Computed values

Formula  Symmetry  Method  Remark  Result  lab value
Nb6WMo  Amm2  DFT-r2SCAN  -  ⟨q$_{Bader}$⟩(Nb) 0.27 e; ⟨q$_{Bader}$⟩(W) -0.98 e; ⟨q$_{Bader}$⟩(Mo) -0.64 e  -
Y4IrCl5  C2/m  r2SCAN+rVV10  -  average Bader volume of Y 16.1 Å³; average Bader volume of Ir 37.1 Å³; average Bader volume of Cl 33.0 Å³  -
Y$_{8}$AsTe$_{3}$S$_{3}$  R$\bar{3}$m, #166  r2SCAN+rVV10  -  absorptive part of the interband relative permittivity at 3 eV 4.8; absorptive part of the interband relative permittivity at 5 eV 6.6  -
C$_{6}$H$_{4}$Ag$_{2}$N$_{4}$  P2$_{1}$/c, #14  r2SCAN + SOC  -  valence-band spin-splitting energy 0.00 meV; spin-splitting coefficient α$_{VB}$ 0.00 eV Å; spin splitting of the conduction band 0.00 meV; spin-splitting coefficient α for conduction electrons 0.00 eV Å  -
Co$_{3}$Pt$_{4}$Cu  P4/mmm, #123  DFT-r2SCAN  -  net magnetization 0.95 μ_B/atom  -
C30H39N3O7  P1  r2SCAN+rVV10  -  N 2p orbital occupancy per atom 3.6; mean energy of the filled nitrogen 2p states measured from the valence band edge -4.83 eV  -
CrIrPt  I4mm, #107  DFT-r2SCAN  -  maximum spin moment within an atomic sphere 2.44 μ_B  -
RbPuGeS$_{3}$  P2$_{1}$/m, #11  r2SCAN+rVV10  -  J$_{s}$ 0.34 T  -
CuGe2Se4  P-42m  r2SCAN+rVV10  -  absorptive part of the interband relative permittivity at 3 eV 4.9; absorptive part of the interband relative permittivity at 5 eV 9.9  -
Zn$_{2}$(O$_{2}$)F$_{4}$  C2/m, #12  r2SCAN+rVV10  -  energy above the convex hull 76 meV/atom; atomisation energy per atom 3.48 eV atom⁻¹; ρ$_{calc}$ 3.89 g cm⁻³  -
CsAgNpS$_{3}$  Cmcm, #63  r2SCAN+rVV10  -  rigidity modulus 23.5 GPa; E 58.0 GPa; Poisson coefficient 0.24; ρ$_{calc}$ 5.88 g cm⁻³; B 33.9 GPa; Ranganathan–Ostoja-Starzewski anisotropy index 0.98  -
Mg$_{5}$Rh$_{6}$Bi  Cmmm, #65  DFT-r2SCAN  -  absorptive part of the interband relative permittivity at 3 eV 9.5; absorptive part of the interband relative permittivity at 5 eV 8.2  -
Sr$_{3}$(AsO$_{4}$)$_{2}$  P2$_{1}$/c, #14  DFT-r2SCAN  -  ⟨q$_{Bader}$⟩(Sr) 1.68 e; ⟨q$_{Bader}$⟩(As) 2.80 e; ⟨q$_{Bader}$⟩(O) -1.33 e  -
YZn4  I4/mmm  DFT-r2SCAN  -  compression modulus 86 GPa  -
CaY2Au3  P4/mmm  DFT-r2SCAN  -  N(E$_{F}$) with SOC 0.50 per eV per atom  -
Ba$_{2}$Cu$_{6}$GaAl  R$\bar{3}$m, #166  DFT-r2SCAN  -  plasma energy 3.33 eV; root mean square (RMS) electron velocity on the Fermi surface 4.27 ×10⁵ m/s; electrical resistivity times electron MFP 20.2 ×10⁻¹⁶ Ω m²; lowest Drude plasma frequency 3.23 eV; largest principal value of ω$_{p}$ 3.37 eV; ρ × λ (best axis) 20.2 ×10⁻¹⁶ Ω m²  -
CaMgSi2  Pnma  DFT-r2SCAN  -  3d-projected local density of states at the Fermi level per eV per calcium atom 0.26; 3p-projected local density of states at the Fermi level per eV per silicon atom 0.15  -
NaLiIn$_{2}$Te$_{4}$  I$\bar{4}$, #82  DFT-HSE06  -  calculated E$_{g}$ 2.22 eV  -
GdFe$_{2}$GeP  I4mm, #107  DFT-r2SCAN  -  atomic volume 15.8 Å^3/atom  -
Pd2AuAl2  Cmc21  DFT-r2SCAN  -  ΔE$_{f}$ -0.66 eV atom⁻¹  -
SnBr2  Pnma  r2SCAN+rVV10  -  elastic constant C$_{44}$ 10.8 GPa; elastic constant C$_{55}$ 13.3 GPa; elastic constant C$_{66}$ 6.7 GPa  -
Tl2Ba(SeO3)2  R-3m  r2SCAN + SOC  -  valence-band spin-splitting energy 0.00 meV; spin-splitting coefficient α$_{VB}$ 0.00 eV Å; spin splitting of the conduction band 0.00 meV; spin-splitting coefficient α for conduction electrons 0.00 eV Å  -
Y$_{6}$Rh$_{2}$Sn  Immm, #71  DFT-r2SCAN  -  worst-axis ρ$_{0λ}$ 53.3 ×10⁻¹⁶ Ω m²  -
SrRh2  Fd-3m  DFT-r2SCAN  metallic, and in good metals electrons carry most of the heat  Pugh's ductility index (B/G) 2.87; longitudinal wave velocity 4.49 km s⁻¹; transverse acoustic velocity 2.19 km s⁻¹; average sound speed v$_{avg}$ 2.46 km s⁻¹; characteristic Debye temperature Θ 275 K; κ$_{ph}$,min 0.69 W/mK  Debye temperature 250 K (cubic Laves phase C15 (MgCu2 type), ceramic, calorimetric, specific heat)
Rh$_{2}$ZrIn  I4/mmm, #139  DFT-r2SCAN  -  ΔE$_{f}$ -0.85 eV atom⁻¹  -
Ni6Cu5Sn  Cmmm  DFT-r2SCAN  -  Sn 5p orbital occupancy per atom 3.1; mean energy of the filled tin 5p states measured from the Fermi level -4.53 eV  -
Ga4Al2Sn  P-1  DFT-r2SCAN  -  calculated band-gap energy (incl. SOC) 0.00 eV  -
CaZnGa$_{2}$Al  I$\bar{4}$m2, #119  DFT-r2SCAN  -  optical dielectric constant (real part, 633 nm) 11; imaginary part of the dielectric function at 633 nm 22  -
Ba5As2OS  Cmc21  r2SCAN+rVV10  -  EFG V$_{zz}$ (O) 1.88 ×10²¹ V/m²; EFG asymmetry (O) 0.44; modulus of the oxygen nuclear quadrupole coupling e²Qq/h 1.16 MHz; highest-frequency O NQR line 0.337 MHz; EFG V$_{zz}$ (S) 0.52 ×10²¹ V/m²; EFG asymmetry (S) 0.82  -
Zr5Mn4Al  Pmmm  DFT-r2SCAN  -  EFG V$_{zz}$ (Al) -2.12 ×10²¹ V/m²; EFG asymmetry (Al) 0.39; modulus of the aluminum nuclear quadrupole coupling e²Qq/h 7.53 MHz; highest-frequency Al NQR line 2.20 MHz  -
TlCdAsBr6  P312  r2SCAN+rVV10  -  minimum arsenic–bromine bond distance d$_{min}$ 2.66 Å; minimum cadmium–bromine bond distance d$_{min}$ 2.77 Å; minimum thallium–bromine bond distance d$_{min}$ 3.23 Å  -
TlAlGeS$_{3}$  P2$_{1}$/m, #11  DFT-r2SCAN  -  m$_{e}$* 0.55 m₀  -